Simulation summary

Cd2Bi (P6/mmm, no. 191) was studied in PBEsol, where its density of electronic states g(E) within roughly 0.2 eV on either side of the Fermi level equals 0.491 states/eV per atom and its average vF equals 9.327 10⁵ m/s.

ε-FeSi was studied in LDA (remark: doubtful: the gap is so narrow that the bands may be crossed or inverted), where its calculated band-gap energy equals 0.12 eV. Measurements on it find a band gap of 0.06 eV (electrical transport).